Compound & Space group & System & Functional & Calculated band gap [eV] & measured \\
\hline
ordered BaZr$_{0.5}$Ti$_{0.5}$O$_{3}$ & P4/mmm & relaxed from a Pmm2 structure & r2SCAN & 2.70 & BaZr0.5Ti0.5O3 (alloy, Pm-3m): band gap 3.3 eV (diffuse reflectance) \\
InGaPSb & Pm & - & SCAN & 0.00 & - \\
Pb2FeNbO6 & Fm-3m & spins alternating (111) planes & HSE06 & 3.36 & PbFe0.5Nb0.5O3 (perovskite, Cm): band gap 2.55 eV (powder, UV-Vis spectroscopy) \\
In4Ga4SSe7 & Pm & +1.2% uniaxial strain along [010] & HSE06@PBE & 1.11 & - \\
Cd2AsI & - & free-standing 2D crystal, in the Cd2AsBr lattice & rSCAN & 0.57 & - \\
1T-HfSe2 & P-3m1 & +3% biaxial strain in the (0001) plane, other dimensions held & PBE & 0.43 & unstrained HfSe2 (P-3m1): band gap 1.1 eV \\
CuAlO$_{2}$ & P6$_{3}$/mmc & in the CuGaO$_{2}$ lattice & r2SCANh & 2.82 & - \\
LaYAl$_{2}$O$_{6}$ & R32 & - & SCAN & 5.14 & - \\
ordered WSe$_{1.5}$Te$_{0.5}$ & P$\bar{3}$m1 & P$\bar{3}$m1 ordered phase, 20% dissimilar pairs & HSE06@PBE & 0.89 & - \\
ordered Sn$_{0.125}$Ge$_{0.875}$ & Amm2 & uniaxial strain ∥ [100]: +1% & PBEsol & 0.00 & Sn0.125Ge0.875 (alloy, Fd-3m): band gap 0.44 eV (film, 295 K, micro-photoluminescence peak of the direct band-edge emission) \\
Zr$_{2}$N$_{2}$O & P2$_{1}$/m & initial space group P$\bar{1}$ & HSE06+D3(BJ)-ATM & 2.08 & - \\
ScGe2SbTe5 & P3m1 & +0.75% shear strain between [11-20] and [0001] & rev-vdW-DF2 & 0.40 & - \\
YGaAlN3 & Cm & +4.5% shear strain between [001] and [100] & HSE06@PBE & 3.55 & - \\
SnNb2S6 & P-3m1 & on the lattice of SnPt2S6 & PBE & 0.00 & - \\
Y$_{2}$SiGeO$_{7}$ & Cm & - & HSE06@PBE & 6.34 & - \\
GeSi$_{2}$O$_{6}$ & C222 & biaxial ε$_{∥}$ = +1%, (100) plane & HSE06@PBE & 6.25 & - \\
InP & R$\bar{3}$m & at a pressure of 12 GPa & GLLB-SC & 0.84 & InP (phase not stated) at ambient pressure: band gap 1.35 eV (direct, approximate) \\
Ga & Fm$\bar{3}$m & - & rev-vdW-DF2 & 0.00 & Ga (Cmce): band gap 0 eV (a metal, no gap) \\
η-AuSn$_{4}$ & Ccce & ε$_{biax}$ = +1% in the (001) plane, all other strains zero & LDA+SOC & 0.00 & - \\
zinc-blende ZnS & - & - & PBEsol & 1.87 & band gap 3.68 eV (zinc blende, direct, bulk) \\
Y6ScGaN8 & C2/m & -1.5% uniaxial strain along [010] & PBEsol & 0.27 & - \\
SrAgSF & P4/nmm & - & HSE06@PBE & 2.39 & - \\
WMoS4 & P-6m2 & +2% biaxial strain in the (0001) plane & GW (G₀W₀@LDA) & 1.08 & unstrained WMoS4 (alloy, P63/mmc): band gap 1.4 eV (photoluminescence at ambient conditions) \\
FeSb & P6$_{3}$/mmc & - & PBE & 0.00 & - \\
γ-MgH$_{2}$ & Pbcn & biaxial ε$_{∥}$ = +2%, (001) plane & GW (G₀W₀@PBEsol) & 5.51 & - \\
CuGeSb$_{2}$S$_{5}$ & P3m1 & - & rev-vdW-DF2 & 0.00 & - \\
cubic perovskite MgTiO$_{3}$ & - & - & r2SCAN & 2.46 & MgTiO3 (R-3): band gap 3.7 eV (298 K) \\
MgCdF4 & Cmmm & -1.5% biaxial strain in the (010) plane & GLLB-SC & 7.94 & - \\
tetragonal BaTiO3 & P4mm & - & revPBE & 1.89 & band gap 3.3 eV (n-type) \\
FeB-type TiSi & - & biaxial ε$_{∥}$ = -0.8%, (010) plane & PBEsol & 0.00 & unstrained TiSi (Pnma): band gap 0 eV (metallic, no gap) \\
ordered Ba$_{0.5}$Sr$_{0.5}$ZrO$_{3}$ & Fm$\bar{3}$m & - & PBE & 3.29 & - \\
HgSnCl$_{4}$ & - & 2D sheet & r2SCAN & 2.12 & - \\